compound	space group	case	functional	remark	result	expt.
Ga2At3	I41/amd, No. 141	(110) in-plane biaxial strain of -0.75%	PBEsol	without LO-TO splitting	highest optical phonon frequency at Γ 122 1/cm	-
SO2	P212121, No. 19	-	rVV10	-	atomic volume 17.0 Å³ per atom	SO2 (Aea2): volume = 18.45 Å³/atom (143 K, diffraction)